Calculated properties

When Ag2PdGeO4 in I-4m2 is calculated with AM05, the average volume per atom is 12.1 Å^3/atom. We ran HSE06 on a free-standing 2D crystal of SnZnSSe (remark: doubtful) and found that its ionisation energy is 4.96 eV. When Ti3PtSi4 in Pm (+0.8% (001) biaxial strain) is calculated with PBEsol, the longest Si bond length in the first coordination shell is 2.748 Å and the strain perpendicular to the (001) plane is -1.158 %. We ran HSE06 on BiVS2Se2 in P3m1 and found that its total magnetic moment per atom is 0.16 μ_B/atom. When KTlBr2 in P-3m1 is calculated with PBE, the bulk modulus is 15 GPa. When W2MoSe9 in Cmmm is calculated with PET-MAD-S 1.6 (machine-learned potential), the lowest q = 0 optical phonon frequency ν_opt (minus sign if imaginary) is -75.48 1/cm. We ran r²SCAN on Ti3VC2N2 in R3m and found that its average volume per atom is 9.6 Å^3/atom. We ran SevenNet-l3i5 (machine-learned potential) on SrMg2N2 in P4mm (-1.5% [100] uniaxial strain) and found that its average volume per atom is 16.7 Å^3/atom. We ran HSE06@PBE on zinc blende gallium mononitride in F-43m (+1.6% (001) biaxial strain) and found that its calculated band-gap energy is 2.81 eV. Experimentally, unstrained GaN (cubic, F-43m) has a band gap of 3.3 eV. When a free-standing 2D crystal of Mo4S6TeSe (under an in-plane biaxial strain of +3%) is calculated with Stillinger-Weber (force field), the strain energy is 18.61 meV per atom and the mean in-plane stress (σxx + σyy)/2 (negative in compression) is 3.104 N/m. We ran MACE-MPA-0+D3(BJ) (machine-learned potential) on Sr2HfPbO6 in Fm-3m and found that its modulus of rigidity (Hill average) is 77.17 GPa, its isotropic Young's modulus in the Voigt–Reuss–Hill (VRH) scheme is 197.0 GPa, its elastic stiffness c11 is 283.2 GPa, its elastic stiffness c12 is 78.43 GPa, its elastic stiffness c44 is 63.78 GPa and its Poisson's ratio (Hill) is 0.276. We ran vdW-DF-cx on GaAl3N4 in Pm and found that its calculated min. direct gap is 3.676 eV. In the lab, Al0.75Ga0.25N (alloy, wurtzite, P63mc) shows a band gap of 5.25 eV (film, 300 K, deep-UV photoluminescence). When Na4PNF2 in P3m1 (under an applied pressure of 3 GPa) is calculated with SevenNet-l3i5 (machine-learned potential), the average volume per atom is 15.1 Å^3/atom. When calcium subnitride (Ca2N) in R-3m (under an applied pressure of 4.5 GPa) is calculated with PBEsol, the basal-plane ρλ is 20.73 10⁻¹⁶ Ω m² and the product of resistivity and electron mean free path along the c direction is 161.6 10⁻¹⁶ Ω m². We ran MACE-MPA-0+D3(BJ) (machine-learned potential) on In3GaSe4 in P3m1 and found that its modulus of rigidity (Hill average) is 15.62 GPa, its isotropic Young's modulus in the Voigt–Reuss–Hill (VRH) scheme is 40.07 GPa, its elastic stiffness c11 is 71.06 GPa, its elastic stiffness c12 is 26.84 GPa, its elastic stiffness c13 is 11.08 GPa and its elastic stiffness c33 is 47.43 GPa. When AlB2-type scandium diboride in P6/mmm (under an applied pressure of 6 GPa) is calculated with AM05, the electronic density of states near the Fermi level (within about 0.2 eV) is 0.307 states/eV per atom and the Fermi-surface average of vF is 6.109 10⁵ m/s.